DFT results

Q: What does rVV10 give for a 2D sheet of WMo₃ReS₁₀ (Cm, No. 8) (2 layers)?
A: The near-Fermi-level density of states (DOS, window half-width ≈ 0.2 eV) is 0.446 states/eV per atom.

Q: What does PBEsol give for Mg4Sb2N (I4/mmm)?
A: The near-Fermi-level density of states (DOS, window half-width ≈ 0.4 eV) is 0.380 states/eV per atom.

Task: estimate the r2SCAN+rVV10 result for In substituting for Pb (site 3 of 3) in Pb4SSe3 (Pmm2) (12.5% In).
Answer: a-axis length 4.277 Å, b lattice parameter 8.573 Å, c 6.045 Å, average bond length at the dopant site (6 nearest neighbors) 2.955 Å and volume change per atom -2.142 %

Task: estimate the r2SCAN result for a Sb_As center in Ga₄N₂PAs (Amm2, No. 38) (1 in 6).
Answer: calculated E_LUMO − E_HOMO 0.000 eV

Q: What does r2SCAN give for a neutral In-on-Ga antisite (site 1 of 2) in InGa2AlP4 (I-4) (40-atom cell, from the pure elements)?
A: The formation energy is 0.5 eV.

Experiment gives NbRh (Pmma) a = 4.51, b = 2.813, c = 4.808 Å (diffraction, on the paper's own axes).
Q: What does r2SCAN give for NbRh (Pmma, No. 51)?
A: The a-axis length is 4.562 Å, the b lattice parameter is 2.816 Å, the c is 4.895 Å, the ρ_calc is 10.34 g/cc, the ⟨dNN⟩ is 2.737 Å and the average distance between Rh and its 12 nearest neighbours is 2.812 Å.

Task: estimate the optB88-vdW result for K substituting for Sr in BaSrZnAl (R3m) (1 in 7).
Answer: ΔE_sub 0.7 eV

Q: What does LDA give for Mg3HfTi2N6 (C2/m) (remark: doubtful: it includes the strain energy of another functional's geometry)?
A: The formation energy per atom is -1.7 eV per atom.

Task: estimate the r2SCAN result for Ta₂NbCo₂Cu (I4/mmm, No. 139).
Answer: ρ_calc 12.42 g/cc, ⟨dNN⟩ 2.656 Å, a-axis length 3.917 Å, c 22.17 Å, average distance between Ta and its 12 nearest neighbours 2.713 Å and average distance between Nb and its 12 nearest neighbours 2.731 Å

Task: estimate the HISS result for Fe substituting for Rh in Mg2RhCoSb2 (C2/c) (1 in 4).
Answer: near-Fermi-level density of states (DOS, window half-width ≈ 0.4 eV) 0.181 states/eV per atom, spin polarization ratio near the Fermi energy 30.86 %, M_tot per cell 10.26 μ_B and largest single-site spin moment (m_max) 2.854 μ_B

Task: estimate the r2SCAN result for FePt₃Cu₂ (Cmmm, No. 65).
Answer: near-Fermi-level density of states (DOS, window half-width ≈ 0.4 eV) 0.475 states/eV per atom, spin polarization ratio near the Fermi energy -28.11 %, GH 74.47 GPa, Young's modulus E in the Hill approximation 200.3 GPa, largest single-site spin moment (m_max) 3.501 μ_B and Poisson's ratio (Hill) 0.345

Task: estimate the r2SCAN-L result for a neutral P_As center in Ga₂Al₂P₃As (C2, No. 5) (32-atom cell, from the pure elements) (remark: doubtful: it includes the strain energy of another functional's geometry).
Answer: formation energy -0.2 eV

Task: estimate the r2SCAN result for an As_Cr center in rocksalt CrN (Fm3̄m, No. 225) (1 in 16) (remark: not the ground state; doubtful).
Answer: ΔE_sub 3.7 eV

Task: estimate the PBEsol+DMFT result for MnFeGa (I4mm, No. 107).
Answer: largest paramagnetic-state d-shell local moment at long times 0.726 μ_B, maximum instantaneous local moment of a d shell 2.169 μ_B and m*/m_band 1.891

Task: estimate the HISS result for the (100) K₂PtH₄ surface (P4₂/mnm, No. 136) (11.1 Å film).
Answer: calculated energy gap 4.5 eV

Q: What does rMS-RPBEl give for a (101) slab of CrAl₄ (about 12 Å thick ({215} on the underlying tetragonal axes), with Au for the outermost Al)?
A: The E_vac − EF is 4.4 eV.

Task: estimate the PBEsol result for Ba₈AgAs₅ (I4̄, No. 82).
Answer: calculated largest gap near EF 0.919 eV and calculated E_LUMO − E_HOMO 0.919 eV

Task: estimate the optB86b-vdW result for HfTaSe (P4/nmm, No. 129).
Answer: near-Fermi-level density of states (DOS, window half-width ≈ 0.4 eV) 0.575 states/eV per atom

Task: estimate the r2SCAN+rVV10 result for a sheet of MgNi3F8 (R-3m) (2 layers).
Answer: electron affinity (EA) 4.8 eV

Q: What does r2SCAN+D3(BJ)-ATM give for a Sc_Y center in CaYRh₄Ge₄ (P4/mmm, No. 123) (1 in 4)?
A: The near-Fermi-level density of states (DOS, window half-width ≈ 0.4 eV) is 0.404 states/eV per atom.

Q: What does bond-order (force field) give for Zn3Cd5Te8 (P1) (remark: doubtful: it relaxed to a cell whose proportions differ from the given one's by over 8%)?
A: The GH is 6.48 GPa, the Young's modulus E in the Hill approximation is 18.01 GPa, the highest Gamma-point phonon wavenumber of the calculated cell is 248.9 cm-1, the enthalpy of mixing ΔH_mix from the I4/m end members ZnTe and CdTe is 26.66 meV atom⁻¹, the Poisson's ratio (Hill) is 0.390 and the polycrystalline longitudinal sound velocity is 2.751 km/s.

Task: estimate the PET-OMat-S (machine-learned potential) result for a Hf_Cu center in anti-ReO3 Cu₃N (1 in 24).
Answer: ΔE_sub -0.2 eV

Q: What does optB86b-vdW give for a (110) film of TiNiGe (about 8 Å thick (on the ordered crystal's own axes))?
A: The electron affinity (EA) is 4.2 eV.

Task: estimate the PBEsol result for a Lu_In center in InBi (P4/nmm, No. 129) (6.25% Lu).
Answer: a-axis length 4.936 Å, c 4.767 Å, average bond length at the dopant site (12 nearest neighbors) 3.436 Å and volume change per atom -0.534 %

Q: What does DSH give for YSc₂AlN₄ (Cmmm, No. 65)?
A: The calculated largest gap near EF is 1.423 eV and the calculated E_LUMO − E_HOMO is 1.423 eV.

Task: estimate the PET-OMAD-S (machine-learned potential) result for a neutral Ag vacancy (site 3 of 3) in Ag3Al5 (P4mm) (32-atom cell, Al-rich).
Answer: formation energy 0.7 eV

Task: estimate the r2SCAN result for a neutral Hf vacancy in HfZr2O (Pnna) (32-atom cell).
Answer: near-Fermi-level density of states (DOS, window half-width ≈ 0.4 eV) 0.561 states/eV per atom

Task: estimate the LDA result for a neutral Zr-on-Hf antisite (next to 4 S) in Hf3ZrS7Te (Pm) (24-atom cell).
Answer: near-Fermi-level density of states (DOS, window half-width ≈ 0.4 eV) 0.145 states/eV per atom

Q: What does r2SCAN+D3(BJ) give for a Bi_Se center in WSSe (P6̄m2, No. 187) (25% Bi)?
A: The calculated E_LUMO − E_HOMO is 0.000 eV.

Q: What does N12-SX give for the (110) MgCu₂SiS₂Se₂ surface (Fmm2, No. 42) (5.5 Å film)?
A: The calculated energy gap is 2.7 eV.

Q: What does HISS give for a neutral V_Al center (site 1 of 4) in CuAl₇ (P4/mmm, No. 123) (32-atom cell)?
A: The near-Fermi-level density of states (DOS, window half-width ≈ 0.4 eV) is 0.318 states/eV per atom.

Task: estimate the HSE06 result for the (101̄1) LiCo₆Ge₆ surface (P6/mmm, No. 191) (7.5 Å film).
Answer: near-Fermi-level density of states (DOS, window half-width ≈ 0.2 eV) 0.359 states/eV per atom